DFT results

cubic perovskite SrSiO$_{3}$, Ag$_\text{Sr}$, 1 in 8 by r2SCAN+D3(BJ)-ATM -> calculated width of the largest electronic gap close to E$_{F}$ 3.860 eV, calculated E$_{LUMO}$ − E$_{HOMO}$ 0.000 eV
PbFe$_{2}$Ba$_{3}$O$_{9}$ [P-3m1, no. 164] by TM -> DOS within ~0.4 eV of E$_{F}$ 0.183 states/eV per atom, spin polarization near the Fermi level 7.23 %, largest atomic spin magnetic moment 3.232 μB
C54 TiSi2 [Fddd] by DFT (r2SCAN) -> V/N 14 Å^3/atom [lab value: volume 14.14 Å³/atom (diffraction)]
SrGe3 [I4/mmm], Si substituting for Ge (site 2 of 2), 1 in 24 by hybrid DFT (HSE06) -> substitutional energy 0.3 eV
Mo$_{2}$TlO$_{2}$Cl$_{7}$ [P-1, no. 2], neutral Tl$_\text{Mo}$ (5-fold site), 24-atom cell, from the pure elements by DFT (PBEsol) -> E$_{f}$ 4.6 eV
GaPdMg [P-62m, no. 189], (10-10) slab, 21.3 Å film by hybrid DFT (HSE06) -> calculated bandgap 0.0 eV
Ag2RhBr6 [P-31m], sheet, 2 layers by r2SCAN+D3(BJ) -> DOS within ~0.2 eV of E$_{F}$ 1.019 states/eV per atom
SrAs$_{2}$O$_{6}$ [P6$_{3}$/mcm, no. 193], (10-11) slab, 3.9 Å film by hybrid DFT (HSE06) -> surface formation energy 0.6 J/m2
Y2TeSe [R3m] by r2SCAN+D3(BJ)+SOC (remark: doubtful) -> DOS within ~0.4 eV of E$_{F}$ 0.339 states/eV per atom
TaPt3Se6Te2 [P3m1], neutral Te-on-Pt antisite (site 3 of 3), 36-atom cell by DFT (LDA) -> DOS within ~0.4 eV of E$_{F}$ 0.407 states/eV per atom
Al$_{2}$CO [P-4m2, no. 115], N$_\text{C}$, 1 in 8 by DFT (PBEsol) -> calculated width of the largest electronic gap close to E$_{F}$ 0.731 eV, calculated E$_{LUMO}$ − E$_{HOMO}$ 0.000 eV
ZnPd$_{3}$Sr$_{2}$Si$_{4}$ [P-4m2, no. 115], As$_\text{Si}$ (site 2 of 3), 25% As by AM05 -> DOS within ~0.4 eV of E$_{F}$ 0.430 states/eV per atom
MoP$_{2}$ [Cmc2$_{1}$, no. 36], Ag$_\text{Mo}$, 1 in 12 by OFR2 -> DOS within ~0.4 eV of E$_{F}$ 0.237 states/eV per atom
IrCo2Ga [F-43m], (110) surface, 4.1 Å film by PBEsol+SOC -> DOS within ~0.2 eV of E$_{F}$ 1.383 states/eV per atom, largest atomic spin magnetic moment 1.871 μB, maximum absolute m$_{orb}$ over all atomic sites 0.116 μB
YSeF [P-6m2], As substituting for Se, 25% As by hybrid DFT (HSE06) -> calculated width of the largest electronic gap close to E$_{F}$ 1.390 eV, calculated E$_{LUMO}$ − E$_{HOMO}$ 0.000 eV
PdRaO$_{2}$ [Cmcm, no. 63], N$_\text{O}$, 1 in 16 by mBEEF (remark: doubtful: it includes the strain energy of another functional's geometry) -> substitutional energy 3.6 eV
GaIn$_{2}$Ba [Amm2, no. 38] by r2SCAN+SOC (remark: doubtful) -> DOS within ~0.2 eV of E$_{F}$ 0.387 states/eV per atom
In$_{2}$S [P31m, no. 157] by N12-SX -> calculated bandgap 0.0 eV
MnTiO$_{4}$ [Cccm, no. 66], neutral V$_\text{Ti}$, 36-atom cell by PBEsol+DMFT -> largest paramagnetic-state d-shell local moment at long times 2.902 μB, highest instantaneous on-site magnetic moment of the d electrons 3.122 μB
SnSrNa$_{2}$Cl$_{6}$ [R3, no. 146] by DFT (r2SCAN) -> a-axis lattice constant 7.198 Å, unit-cell edge length c 18.87 Å
Al$_{6}$Au$_{2}$Pd [Immm, no. 71] by PET-OMat-S (machine-learned potential) (remark: without LO-TO splitting) -> highest phonon wavenumber at q = 0 (without LO–TO splitting) 283 cm^-1
Cu$_{2}$Sb$_{2}$Se$_{5}$ [C2/m, no. 12] by rVV10 -> DOS within ~0.2 eV of E$_{F}$ 0.593 states/eV per atom, modulus of rigidity (Hill average) 8.59 GPa, VRH-averaged elastic modulus E 23.73 GPa, Poisson's ratio (Voigt–Reuss–Hill average) 0.380
Pt3Cu2 [P4/m], neutral Cu-on-Pt antisite (next to 4 Cu and 8 Pt), 30-atom cell by DFT (r2SCAN) -> mean outward relaxation of the nearest neighbours around the defect -0.032 Å, largest displacement of a host atom 0.050 Å
ScPoBr [Pmmn], sheet, 1 layer by r2SCAN+D3(BJ) -> electron affinity (EA) 4.4 eV
PdSeI2 [P-1], (100) surface, 12.3 Å film by MACE-MPA-0+D3(BJ) (machine-learned potential) -> surface formation energy 0.4 J/m2
CrAl2, (001) film, about 12 Å thick, with Mg for the outermost Al by hybrid DFT (HSE06) -> magnetization M 1.1 μB per atom
AuBa$_{2}$O$_{2}$I [R-3m, no. 166], (11-20) slab, 8.7 Å film by DFT (r2SCAN) -> surface formation energy 0.4 J/m2
PtTe$_{5}$ [Cmmm, no. 65], Au$_\text{Pt}$, 1 in 6 by optPBE-vdW -> DOS within ~0.4 eV of E$_{F}$ 0.326 states/eV per atom
Hf$_{5}$SSe$_{9}$ [Cm, no. 8] by r2SCAN+D3(BJ) -> V/N 25 Å^3/atom
Fe3CoNi [R3m], (11-20) surface, 7.4 Å film by DFT (PBEsol) (remark: not the ground state) -> magnetization M 2.0 μB per atom
BaSrMgH6 [P3m1] by TASK -> CBM effective mass 0.48 m_e
Ag2HgSnSe4 [Pmn21], Mo substituting for Ag, 1 in 8 by PBEsol0 -> calculated width of the largest electronic gap close to E$_{F}$ 1.414 eV, calculated E$_{LUMO}$ − E$_{HOMO}$ 1.414 eV, net spin magnetic moment per cell 1 μB, largest atomic spin magnetic moment 1.137 μB